Crystal; Symmetry; System; Method; Result; measured
barium silicofluoride; Fm-3m, #225; +4.5% biaxial strain in the (001) plane; PBEsol; total (electronic + ionic) dielectric constant 7.5; -
B3As2Sb; Imm2, #44; +2.4% biaxial strain in the (010) plane; r2SCANh; calculated minimum direct band gap 2.039 eV; -
ordered In0.25Ga0.5Al0.25Sb; Amm2, #38; -1% biaxial strain in the (100) plane; MS-B86bl; V/N 30.6 Å³/atom; -
ordered Ga0.875Al0.125S; P3m1, #156; -; HSE06+D3(BJ); m_e* 0.65 m_0; -
Ti3Sn2S5Se5; P3m1; -; rVV10; V/N 22.9 Å³/atom; -
Ga6P2As3Sb; P-4m2, #115; -; LDA; calculated minimum direct band gap 0.280 eV; -
platinum digermanide; Fm-3m, #225; -; LDA; V/N 17.6 Å³/atom; PtGe2 (Pnnm): volume = 17.39 Å³/atom (diffraction)
InAsS3; C2/m, #12; -; HSE06+D3(BJ); lowest optical-branch frequency at the BZ center (negative for an imaginary mode) -131.2 1/cm; -